Computed values

Formula, Symmetry, System, Functional, Remark, Result, experiment
GeS, -, "two-dimensional crystal, lattice parameters set to GeSe values", LDA, doubtful, hole mass (harmonic mean over directions) 0.334 m_e, -
TaMo, Cmmm, -, PBEsol, -, lowest optical phonon at the zone centre (negative if imaginary) 173.7 cm⁻¹, -
Sn2SbNbO6, Amm2, lattice parameters set to Pb2SbNbO6 values, r2SCAN, -, calculated smallest direct gap 1.981 eV, -
SnGe3S4, Pm, -, GLLB-SC, doubtful, mean electron effective mass 0.27 electron masses, -
CdTe, -, +1% biaxial (110) strain at constant perpendicular cell length, PET-OMAD-S (machine-learned potential), -, lowest optical phonon at the zone centre (negative if imaginary) 137.9 cm⁻¹, -
ZnCdTe2, P-4m2, -, PBE, -, bulk modulus 40 GPa, -
SnGeS3Se, P1, (001) in-plane biaxial strain of +3%, LDA, doubtful, hole mass (harmonic mean over directions) 0.707 m_e, -
NiCo2Si6, Cmmm, -, GFN1-xTB (tight binding), -, energy relative to the I4/mmm order -2.120 meV/atom, -
AgFe, P4/mmm, -, MACE-MPA-0 (machine-learned potential), -, volume 15.1 Å³ per atom, -
Zn5Ge, R32, +1.5% biaxial strain in the (0001) plane, PET-OMat-S (machine-learned potential), doubtful: it relaxed to a cell whose proportions differ from the given one's by over 8%, volume 16.5 Å³ per atom, -
MoNbTaP3, Amm2, -, r2SCAN, -, longest distance from Nb to its first shell of neighbours 2.533 Å, -
wurtzite HgS, P63mc, -, PET-MAD-S 1.6 (machine-learned potential), -, lowest optical phonon at the zone centre (negative if imaginary) 22.42 cm⁻¹, -
CuSe, P4/nmm, -, PBE+D3(BJ), -, density 6.637 g/cm³; mean distance to the nearest neighbour 2.423 Å; lattice constant a 3.698 Å; lattice constant c 5.214 Å; shortest distance from Cu to another atom 2.423 Å, "CuSe (klockmannite, P63/mmc): density 5.99 g/cm³ (natural mineral)"
HfTaSr2O6, P4/mmm, under an applied pressure of 5 GPa, PBEsol, -, volume 13.0 Å³ per atom, -
GaAlP2, R3m, at 3 GPa, GFN1-xTB (tight binding), -, volume 21.0 Å³ per atom, -
HgCd3S2Se2, Pmm2, -, PBE+D3(BJ), -, calculated band gap 0.23 eV, -
PbPtMg2, P63/mmc, -, PBEsol, -, density of states within about 0.2 eV of the Fermi level 0.198 states/eV per atom, -
AlInSb2, R3m, (0001) in-plane biaxial strain of +0.75%, PBE, -, mean electron effective mass 0.03 electron masses, -
B3 MgS, -, -, PBEsol, -, shear modulus (Hill average) 18.22 GPa; Young's modulus (Hill average) 49.39 GPa; elastic constant C11 69.87 GPa; elastic constant C12 50.62 GPa; elastic constant C44 27.89 GPa, -
Hf3Si3C4Ge2, P3m1, -, LDA, -, density of states within about 0.4 eV of the Fermi level 0.288 states/eV per atom, -
HgCl2, -, two-dimensional crystal, PET-OMat-S+D3(BJ) (machine-learned potential), -, lowest optical phonon at the zone centre (negative if imaginary) -33.08 cm⁻¹, -
Cs2Se3, Cmc21, -, LDA, -, mean electron effective mass 0.47 electron masses, -
CrB-type PtTh, -, -, AM05, -, formation energy -1.14 eV per atom, -
Zr6CN5, P2/m, -, PBEsol, -, density of states within about 0.4 eV of the Fermi level 0.303 states/eV per atom, -
Zn2Mg2Se3Te, Cm, -, revPBE, -, volume 28.4 Å³ per atom, -
fluorite TiO2, Fm-3m, -, PBEsol0, -, calculated smallest direct gap 3.857 eV, "TiO2 (anatase, I41/amd): smallest direct gap 3.98 eV (experiment quoted from earlier work)"
ZnMg, P63/mmc, (0001) in-plane biaxial strain of +1%, LDA, -, density of states within about 0.4 eV of the Fermi level 0.310 states/eV per atom, -
NbVO4, Pmma, -, MACE-MPA-0 (machine-learned potential), without LO-TO splitting, highest zone-center phonon frequency 638 cm⁻¹, -
MgCdSeTe, P4/mmm, -, PET-OMAD-S (machine-learned potential), -, volume 24.1 Å³ per atom, -
AuCa6SiN2, Fm-3m, lattice parameters set to Ca6SiGeN2 values, SCAN, -, density of states within about 0.2 eV of the Fermi level 0.567 states/eV per atom, -
HfZrN2O, Cm, +1.5% biaxial strain in the (010) plane, HSE06@PBE, -, calculated smallest direct gap 3.265 eV, -
GeSb2SeTe3, R3m, -, optB88-vdW, -, calculated smallest direct gap 0.209 eV, -